{"formula": "Rb₂PbF₂I₄", "sg": "No. 139", "xc": "PBEsol", "average volume per atom [Å³ per atom]": 36.5}
{"formula": "L12 Pd3Sn", "sg": "Pm-3m", "xc": "TM", "average volume per atom [Å³ per atom]": 15.8, "lab value": "volume 15.61 Å³/atom (diffraction)"}
{"formula": "ordered Ti₅Ta₀.₅Nb₀.₅", "sg": "No. 12", "case": "+3.6% biaxial strain in the (001) plane", "xc": "r2SCAN+rVV10", "average volume per atom [Å³ per atom]": 17.5}
{"formula": "Ti4FeAu3", "sg": "P4/mmm", "case": "+0.75% biaxial strain in the (110) plane", "xc": "SevenNet-0 (machine-learned potential)", "average volume per atom [Å³ per atom]": 16.1}
{"formula": "RhPd₇", "sg": "No. 225", "xc": "PBEsol", "average volume per atom [Å³ per atom]": 14.4}
{"formula": "Pb₅HgS₆", "sg": "No. 12", "xc": "r²SCAN", "average volume per atom [Å³ per atom]": 25.8}
{"formula": "Ba₃Cu₄Sb₄", "sg": "No. 12", "case": "at 4 GPa", "xc": "MACE-MPA-0 (machine-learned potential)", "average volume per atom [Å³ per atom]": 25.2}
{"formula": "Ba3WN3", "sg": "Cmcm", "xc": "r²SCAN", "average volume per atom [Å³ per atom]": 22.6}
{"formula": "carbon disulphide", "sg": "No. 136", "case": "at 1 GPa", "xc": "rVV10", "average volume per atom [Å³ per atom]": 23.3}
{"formula": "RhPd₃", "sg": "No. 59", "xc": "PBEsol", "average volume per atom [Å³ per atom]": 14.4}
{"formula": "SnSTe", "sg": "No. 8", "xc": "rVV10", "average volume per atom [Å³ per atom]": 31.1}
{"formula": "CaCoNi₃O₈", "sg": "No. 166", "xc": "r²SCAN", "average volume per atom [Å³ per atom]": 11.4}
{"formula": "corundum-type vanadium(III) oxide", "sg": "No. 167", "case": "-0.5% biaxial strain in the (11-20) plane", "xc": "MACE-MPA-0 (machine-learned potential)", "average volume per atom [Å³ per atom]": 10.6, "lab value": "unstrained V2O3 (R-3c): volume 9.88 Å³/atom (diffraction)"}
{"formula": "ZnSb2O6", "sg": "C2/m", "xc": "LDA", "average volume per atom [Å³ per atom]": 12.0, "lab value": "ZnSb2O6 (P42/mnm): volume 11.19 Å³/atom (diffraction)"}
{"formula": "Si₂CGe", "sg": "No. 35", "case": "+2% uniaxial strain along [001]", "xc": "r²SCAN", "average volume per atom [Å³ per atom]": 15.2}
{"formula": "Nb₂Co₂SiGe", "sg": "No. 115", "case": "+1.2% uniaxial strain along [001]", "xc": "HSE06", "average volume per atom [Å³ per atom]": 14.7}
{"formula": "Co₃Ni₂Cu₂", "sg": "No. 160", "xc": "EAM (force field)", "average volume per atom [Å³ per atom]": 11.3}
{"formula": "LaAu2Li2", "sg": "I4/mmm", "xc": "PBEsol", "average volume per atom [Å³ per atom]": 20.5}
{"formula": "CaNi₂O₃", "sg": "No. 71", "xc": "r²SCAN", "average volume per atom [Å³ per atom]": 10.5}
{"formula": "WV3S4Se2Te2", "sg": "P3m1", "xc": "rev-vdW-DF2", "average volume per atom [Å³ per atom]": 19.7}
{"formula": "Cr₃CoAl₄", "sg": "No. 123", "xc": "PBEsol", "average volume per atom [Å³ per atom]": 13.0}
{"formula": "KBe2BO3F2", "sg": "R-3c", "xc": "SevenNet-l3i5+D3(BJ) (machine-learned potential)", "average volume per atom [Å³ per atom]": 11.8, "lab value": "volume 11.77 Å³/atom (298 K, diffraction)"}
{"formula": "Pd₅Ag₄", "sg": "No. 139", "xc": "EAM (force field)", "average volume per atom [Å³ per atom]": 15.6}
{"formula": "K₂AuLiTe₂", "sg": "No. 12", "xc": "PBEsol+D3(BJ)", "average volume per atom [Å³ per atom]": 32.6}